{"formula": "Zr-In compound ZrIn3", "sg": "I4/mmm", "xc": "r2SCAN meta-GGA", "mean atomic volume [A^3/atom]": 22}
{"formula": "zirconium oxide ZrO2", "sg": "P42/nmc", "expt.": "volume = 11.16 Å³/atom (diffraction)", "xc": "DFT (PBEsol)", "mean atomic volume [A^3/atom]": 11}